Simulation summary

As measured, AgGaSe2 (I-42d) has a volume of 24.42 Å³/atom (diffraction). With LAK, we obtain for silver gallium diselenide (P42/m, No. 84) a cell volume per atom of 33.4 A^3/atom.
Calculations on Cr3Rh13 (Amm2, No. 38) with PET-OMat-S (machine-learned potential) yield a cell volume per atom of 13.7 A^3/atom.
Calculations on HfOs4Zn2Ge (P4/mmm, No. 123) with HSE06 yield a cell volume per atom of 14.5 A^3/atom.
With PET-OMat-S (machine-learned potential), we obtain for Mg2Co2Si3 (C2/m, No. 12) a cell volume per atom of 14.0 A^3/atom.
Calculations on ordered Cd0.875Zn0.125S0.75Se0.25 (P3m1, No. 156) with HSE06 yield a cell volume per atom of 25.7 A^3/atom.
With r²SCAN+D3(BJ), we obtain for Ag2TeCl6 (R3) (R3 order with 33% unlike pairs) (remark: doubtful: a label or description may not fit the structure that was computed) a cell volume per atom of 25.9 A^3/atom.
Calculations on CdIn4Sb4S (R3m, No. 160) with PET-OMat-S (machine-learned potential) yield a cell volume per atom of 34.7 A^3/atom.
In the lab, unstrained FeGa3 (P42/mnm) shows a volume of 16.12 Å³/atom (diffraction). With MACE-MPA-0+D3(BJ) (machine-learned potential), we obtain for FeGa3 (P42/mnm) (+0.75% uniaxial strain along [100]) a cell volume per atom of 15.3 A^3/atom.
With r2SCAN, we obtain for MoSn2 (P6222) a cell volume per atom of 20.9 A^3/atom.
Calculations on Pb3SeTe2 (Cmmm, No. 65) (at 2 GPa) with PET-OMat-S (machine-learned potential) yield a cell volume per atom of 29.2 A^3/atom.
Calculations on CrPd5P (P4/mmm, No. 123) with LDA yield a cell volume per atom of 14.1 A^3/atom.
With PET-MAD-S 1.6 (machine-learned potential), we obtain for Sc3Ga2Al3P8 (Cmm2) (-0.8% biaxial strain in the (001) plane) a cell volume per atom of 22.4 A^3/atom.
Calculations on Ni3Sb2 (Ibam, No. 72) with MACE-MPA-0 (machine-learned potential) yield a cell volume per atom of 16.1 A^3/atom.
With BEEF-vdW, we obtain for V3W2 (C2/m, No. 12) a cell volume per atom of 14.5 A^3/atom.
Calculations on HgMgS2 (R3m) with PET-OMAD-S (machine-learned potential) yield a cell volume per atom of 23.9 A^3/atom.
With r2SCAN, we obtain for HfMoN2 (P-6m2, No. 187) (-1.5% biaxial strain in the (10-10) plane) a cell volume per atom of 10.9 A^3/atom.
With HSEsol, we obtain for ordered La2Ru2Al0.5Ga0.5 (C2, No. 5) a cell volume per atom of 21.4 A^3/atom.
With rev-vdW-DF2, we obtain for ScGe2SbTe5 (P3m1, No. 156) (at 3 GPa) a cell volume per atom of 27.5 A^3/atom.
As measured, unstrained CoGa (Pm-3m) has a volume of 11.98 Å³/atom (diffraction). Calculations on B2 CoGa (Pm-3m) (+3.6% uniaxial strain along [001]) with SCAN yield a cell volume per atom of 11.5 A^3/atom.
With LDA, we obtain for BaZnBiSb (I4/mmm, No. 139) a cell volume per atom of 29.0 A^3/atom.
Calculations on KTlBr2 (R-3m, No. 166) with MS2 yield a cell volume per atom of 36.7 A^3/atom.
With PBEsol, we obtain for Cr5Si (Cmmm, No. 65) a cell volume per atom of 11.2 A^3/atom.
Calculations on ordered Sn0.5Ge0.5O (P4/nmm, No. 129) with rev-vdW-DF2 yield a cell volume per atom of 16.1 A^3/atom.
With PBEsol, we obtain for LaLi3Al2 (P6/mmm, No. 191) (+0.5% uniaxial strain along [11-20]) a cell volume per atom of 20.3 A^3/atom.